Computed values

1. trigonal Bi$_2$SrO$_6$ in #162, at 2.5 gigapascals: DFT-HSE06 unit cell dimension a 5.527 angstrom, lattice parameter c 5.274 angstrom, volumetric mass density 7.161 g cm⁻³, mean nearest-neighbor separation 2.140 angstrom, smallest first-neighbour distance of strontium 2.534 angstrom, largest Sr–ligand distance in the first coordination shell 2.534 angstrom [lab value: Bi2SrO6 (P-31m) at ambient pressure: a = 5.541, c = 5.34 Å (diffraction)]
2. CsNa2AsO4 in I-42m: PET-MAD-S 1.6 (machine-learned potential) (remark: without LO-TO splitting) highest Γ-point phonon frequency 792 cm-1
3. monoclinic C$_5$H$_{11}$NO$_2$ in #14: rVV10 calculated direct band gap 5.548 eV
4. cubic CoRhMnSi in #216, (001) biaxial strain, ε$_∥$ = -3%, ε$_⊥$ = 0: DFT-r2SCAN density of states N(E) averaged over approximately E$_F$ ± 0.2 eV 0.220 states/eV per atom, Fermi velocity averaged over the Fermi surface 7.053 10⁵ m/s, degree of spin polarisation around E$_F$ 99.28 %, largest local magnetic moment (spin contribution) 3.451 μB, orbital magnetic moment of the most magnetic element 0.016 μB, energy relative to the unstrained structure 36.65 meV/atom